DFT-HSE06 predicts that vacant triply coordinated oxygen site next to a single Ti atom in HfO$_2$ with Δμ(O) set to −3.7 eV (remark: Fermi level 2 eV below the conduction edge) has a formation energy E$_f$ of 1.95 eV.
r²SCAN+rVV10 predicts that tetragonal caesium azide (112) has a surface formation energy of 0.23 J m-2.
DFT-r2SCAN gives EuGeF (R$\bar{3}$m) a formation energy from the elements of -2.32 eV per atom.
r²SCAN with independent particles and HSE06's gap, at 589 nm predicts that Ba$_2$IrTaO$_6$ (barium iridium tantalum oxide) (Fm$\bar{3}$m) (gap: HSE06, wavelength: 589, thickness: 500) has a sub-direct-gap refractive index n(589 nm) of 2.36 and a refractive-index anisotropy Δn at 589 nm (when below the direct energy gap) of 0.000.
r²SCAN+rVV10 predicts that the (01-12) surface of AlSbO4 (R32) has an ionisation energy IE at the slab's level of DFT of 8.85 eV and an EA (slab functional) of 6.31 eV.
DFT-r2SCAN gives B$_4$O$_5$S (P2$_1$/m) a r2SCAN high-frequency relative permittivity of 2.74.
DFT-r2SCAN predicts that intermetallic TbPdGa$_2$ (Cmcm) has a cell volume per atom of 18.4 Å3/atom.
r²SCAN+rVV10 predicts that BaLa$_2$C$_6$ (barium lanthanum carbide) (I4/mmm) has a cell volume per atom of 18.5 Å3/atom.
DFT-r2SCAN gives Sc2O3 (P-3m1) a cell volume per atom of 11.0 Å3/atom. When Sc2O3 (Ia-3) is measured, the volume is 11.96 Å³/atom (diffraction).
DFT-PBEsol gives the anion-first MgCdTe$_2$-on-In$_2$PAs heterojunction at a strain of +0% an abs(ε$_{barrier}$) of 7.46 %.
r²SCAN+rVV10 gives HgWO$_4$ (mercury(II) tungstate) (C2/c) a theoretical energy gap of 2.62 eV.
PET-MAD predicts that the (102) surface of BaMg$_4$Si$_3$ (barium magnesium silicide) (P4/mmm) has a MLIP transition-state energy for H$_2$ dissociation on MLIP-relaxed structures of 0.42 eV and a machine-learned force field (MLFF) energy of side-by-side H$_2$ dissociation products at MLFF-optimized geometries of 0.17 eV.
DFT-HSE06 gives M'-LuTaO4 (P2/c) a theoretical energy gap of 5.79 eV.
vdW-DF-cx gives CaPbGe$_2$Cl$_{14}$ (P$\bar{3}$1c) a magnetic moment per atom of 0.00 μB/atom.
DFT-PBE predicts that α-MoSi2 (I4/mmm) has a magnetic moment per atom of 0.00 μB/atom.
DFT-r2SCAN predicts that EuCuTeF (P4/nmm) (remark: the magnetic order is undecided) has a magnetic moment per atom of 1.75 μB/atom.
VASP (mBJ) gives a 1.4-micron Al$_3$InAs$_4$ layer with 3E16/cm³ doping a voltage at breakdown of 51.3 V, an electron ionisation threshold energy of 3.15 eV and a drift velocity of electrons at the breakdown electric field of 0.524 10⁷ cm/s.
DFT-r2SCAN gives CsIn$_2$F$_7$ (cesium indium fluoride) (Cmmm) a theoretical energy gap of 4.71 eV.
DD-r²SCANH with spin-orbit coupling gives CsAuF$_6$ (cesium hexafluoroaurate(V)) (P3m1) a difference between the lowest direct and fundamental band gaps (E$_{dir}$ − E$_g$) in DD-r2SCANH of 0.02 eV.
r²SCAN+rVV10 predicts that intermetallic Y$_2$RuIn (102) (P4/mmm) (remark: perhaps lowered by a distortion) has a surface formation energy of 1.37 J m-2.
DFT-r2SCAN predicts that NpO$_3$F (Immm) has a magnetic moment per atom of 0.00 μB/atom.
DFT-r2SCAN predicts that intermetallic ZrIr$_5$AuAl$_3$ (P4/mmm) has a density of 15.13 g/cm³, an energy above the lowest-energy combination of other phases of 42 meV atom⁻¹, a cohesive energy of 6.42 eV per atom and a total density of states (TDOS) at E$_F$ of 0.24 per eV per atom.
Our DFT code (r²SCAN) gives Si, doped with 10^19.1 cm⁻³ Ga, grown at 1200 °C (remark: in holes, at the solubility limit) a base-10 logarithm of the doping limit per cm³ of 20.51.
DFT-r2SCAN gives NdNi2Sb2 (Pnma) (spin-unpolarized) (remark: 4f levels left out) a theoretical energy gap of 0.00 eV.